Computed values

Au2BaBiIn [I-4m2]
functional: PET-OMat-S (machine-learned potential)
volume: 29 Å³/atom

Ag2InBSe4 [I-4]
functional: SCAN+rVV10
volume: 23 Å³/atom

InSc2Se [R-3m]
functional: SevenNet-l3i5 (machine-learned potential)
volume: 22 Å³/atom

MnPd4Cu4 [I4/mmm]
functional: MACE-MPA-0 (machine-learned potential)
volume: 14 Å³/atom

Ni6AgBi [P4/mmm]
functional: PBEsol
volume: 13 Å³/atom

Co7Ir [R-3m]
functional: r²SCAN
volume: 12 Å³/atom

FeAsSe [P21/c]
functional: r²SCAN
volume: 16 Å³/atom

AlNb2O8Y [C2]
functional: PBEsol
volume: 11 Å³/atom

AlLaZn [C2/m]
functional: BEEF-vdW
volume: 24 Å³/atom

ordered HfTaSeTe0.5S2.5 [Cm]
functional: r2SCAN+rVV10
volume: 23 Å³/atom

ordered SrYAuSe1.5S1.5 [Pm]
functional: SOGGA11
volume: 26 Å³/atom

InKTe2 [I-42d]
functional: r²SCAN
volume: 41 Å³/atom
measured: InKTe2 (I4/mcm): volume 33.78 Å³/atom (296 K, diffraction)

MgAgPdZn [Pmmm]
functional: PBEsol
volume: 15 Å³/atom

Sr2OsH6 [Fm-3m]
functional: r²SCAN
volume: 12 Å³/atom

Co2GaIr [F-43m]
functional: PBEsol
volume: 12 Å³/atom

Ti3NbC2N2 [R3m]
functional: PBEsol
volume: 10 Å³/atom

MgScZr2 [Pmm2]
functional: PBEsol
volume: 22 Å³/atom

ZnSb2 [P21/c]
functional: PBEsol
volume: 30 Å³/atom

Fe4NiPt [Pmmm]
functional: PET-OMat-S (machine-learned potential)
remark: doubtful: it relaxed to a cell whose proportions differ from the given one's by over 8%
volume: 12 Å³/atom

IKO3 [Pmn2_1]
functional: SevenNet-0 (machine-learned potential)
volume: 19 Å³/atom
measured: IKO3 (P1): volume 17.76 Å³/atom (diffraction)

BrFRb [I4/mmm]
functional: r2SCAN+D4
volume: 26 Å³/atom

CdFrP [P4/nmm]
functional: r²SCAN
volume: 32 Å³/atom

IO4Rb [I4_1/a]
functional: PBEsol
volume: 19 Å³/atom
measured: volume 19.04 Å³/atom (diffraction)

BPTa2 [P6_3/mmc]
functional: PBEsol
volume: 14 Å³/atom